DFT-PBEsol run on SnCu2SeS2 (C2/m, monoclinic) (remark: without LO-TO splitting) finished: highest phonon wavenumber at q = 0 (without LO–TO splitting) = 323 cm-1
rev-vdW-DF2 run on SnPt4S3Se7 (P3m1, trigonal), (0001)-plane biaxial strain: -2.25% finished: volume = 20.8 Å^3/atom
DFT (LDA) run on Sc4PSe3 (I4/mmm, tetragonal) finished: density of states N(E) averaged over approximately E_F ± 0.2 eV = 0.451 states/eV per atom
LAK run on TiRu2Ni (P4/mmm, tetragonal) finished: heat of formation = -0.29 eV/atom
rVV10 run on C6H8N2O2 (P21/c, monoclinic), under 2 GPa pressure finished: volume = 7.7 Å^3/atom [observed: C6H8N2O2 (P21/c) at ambient pressure: volume = 9.31 Å³/atom (293 K, diffraction)]
PET-OMat-S (machine-learned potential) run on Pd3Cu3Sn2 (Pmmm, orthorhombic), keeping the Ni3Cu3Sn2 lattice finished: polycrystalline shear modulus in the Voigt-Reuss-Hill approximation = 57.96 GPa, Hill-averaged Young's modulus = 161.6 GPa, Hill-averaged Poisson ratio = 0.394, longitudinal wave velocity of the polycrystalline aggregate = 5.383 km s⁻¹, S-wave velocity of the polycrystalline material = 2.251 km s⁻¹, Debye temperature from elastic constants = 317.9 K
DFT-r2SCAN run on CaCu (P63/mmc) finished: heat of formation = -0.10 eV/atom
DFT-r2SCAN run on rock-salt YN (Fm-3m), +1.5% uniaxial strain along [001] finished: computed bandgap = 0.56 eV [observed: unstrained YN (Fm-3m): band gap = 1.5 eV]
AM05 run on Si3C2Ge (C222, orthorhombic), under 9 GPa pressure finished: density of states N(E) averaged over approximately E_F ± 0.4 eV = 0.114 states/eV per atom
DFT-r2SCAN run on MnNi3 (P63/mmc, hexagonal) (remark: doubtful) finished: elastic stiffness constant C44 = 68.93 GPa, Hill-averaged Poisson ratio = 0.309, longitudinal wave velocity of the polycrystalline aggregate = 5.757 km s⁻¹, S-wave velocity of the polycrystalline material = 3.026 km s⁻¹, Debye temperature from elastic constants = 449.4 K
DFT-PBEsol run on La2MnCo3P4 (P-4m2, tetragonal) finished: elastic stiffness constant C33 = 227.2 GPa, elastic stiffness constant C44 = 114.0 GPa, Hill-averaged Poisson ratio = 0.254, longitudinal wave velocity of the polycrystalline aggregate = 6.275 km s⁻¹, S-wave velocity of the polycrystalline material = 3.604 km s⁻¹, Debye temperature from elastic constants = 487.5 K
DFT-HSE06 run on MoAlGe (I4mm, tetragonal) finished: bulk modulus = 173 GPa
DFT-PBEsol run on NpNi2Si2 (I4/mmm, tetragonal), (110)-plane biaxial strain: +0.75% (remark: doubtful) finished: c-axis lattice parameter = 9.690 Å, density = 9.408 g/cm3, minimum first-shell coordination distance d_min of Si = 2.290 Å [observed: unstrained NpNi2Si2 (ThCr2Si2 type, I4/mmm): a = 3.935, c = 9.466 Å]
MEAM (force field) run on NiFeCo6 (Cmmm, orthorhombic) finished: wavenumber of the lowest-lying optical phonon at the Brillouin zone centre (negative if imaginary) = 149.2 cm-1
DFT-PBEsol run on YAuO2 (P63/mmc, hexagonal), uniaxially strained by -1.5% along [11-20] finished: electron effective mass = 0.45 m_0
PET-OMat-S (machine-learned potential) run on Co3GeSi (Cmcm, orthorhombic) finished: heat of formation = -0.21 eV/atom
HISS run on Lu2Br5 (P21/m), +3% uniaxial strain along [010] finished: computed bandgap = 0.00 eV
DFT-HSE06 run on In3Al2P5 (P4/mmm, tetragonal) finished: computed bandgap = 0.00 eV [observed: In3Al2P5 (alloy, P63mc): band gap = 2.23 eV (nanostructure, 300 K, photoluminescence)]
DFT-PBEsol run on Pb2LaNbO6 (C2/m, monoclinic) finished: wavenumber of the lowest-lying optical phonon at the Brillouin zone centre (negative if imaginary) = -70.80 cm-1
DFT-r2SCAN run on Pb3Sn2HgTe6 (C2/m, monoclinic) finished: bulk modulus = 43 GPa
SevenNet-l3i5 (machine-learned potential) run on BaGa4O7 (Pmn21), -0.5% biaxial strain in the (001) plane finished: volume = 15.0 Å^3/atom
PET-MAD-S 1.6 (machine-learned potential) run on BSiSbN4 (R3, rhombohedral) finished: volume = 14.7 Å^3/atom
DFT-HSE06 run on Fe2Ga3 (P-3m1, trigonal) finished: density of states N(E) averaged over approximately E_F ± 0.2 eV = 0.175 states/eV per atom, spin polarization around the Fermi energy = -14.32 %, maximum atom-resolved spin moment = 2.707 Bohr magnetons
DD-PBE0 run on CdGeBr4 (C2/m) finished: computed bandgap = 3.63 eV
HSE06+D3 run on CBrN (P4/nmm, tetragonal), under 0.5 GPa pressure finished: cell parameter a = 4.908 Å, c-axis lattice parameter = 5.737 Å, density = 2.545 g/cm3, mean nearest-neighbour distance = 1.362 Å, minimum first-shell coordination distance d_min of C = 1.157 Å, largest C–ligand distance in the first coordination shell = 1.157 Å [observed: CBrN (Pmmn) at ambient pressure: density = 2.015 g/cm³ (293 K)]
DFT-r2SCAN run on Sc2GeTe (I-42d, tetragonal) (remark: doubtful) finished: electron effective mass = 1.54 m_0
DFT-r2SCAN run on CrPt2In (P4/mmm, tetragonal) finished: heat of formation = -0.47 eV/atom
optPBE-vdW run on ZrTi2PtSi4 (Pm) finished: density of states N(E) averaged over approximately E_F ± 0.2 eV = 0.510 states/eV per atom
MACE-MPA-0 (machine-learned potential) run on Ta7Ni (Im-3m), +2.25% biaxial strain in the (110) plane finished: energy relative to the unstrained structure = 12.44 meV per atom, avg. in-plane stress (+ = tension) = 4.937 GPa
PET-OMat-S (machine-learned potential) run on LiTiRhPb (F-43m, cubic), keeping the LiZrRhPb lattice finished: polycrystalline shear modulus in the Voigt-Reuss-Hill approximation = 27.36 GPa, Hill-averaged Young's modulus = 73.84 GPa, elastic stiffness constant C11 = 110.3 GPa, elastic stiffness constant C12 = 67.56 GPa, elastic stiffness constant C44 = 32.24 GPa, Hill-averaged Poisson ratio = 0.350
PET-MAD-S 1.6+D3(BJ) (machine-learned potential) run on C10H8I2N2Pt (C2/c, monoclinic), under 6 GPa pressure finished: wavenumber of the lowest-lying optical phonon at the Brillouin zone centre (negative if imaginary) = 46.36 cm-1
DFT-r2SCAN run on AgAlTe2 (I-42d) finished: volume = 30.7 Å^3/atom [observed: volume = 29.31 Å³/atom (diffraction)]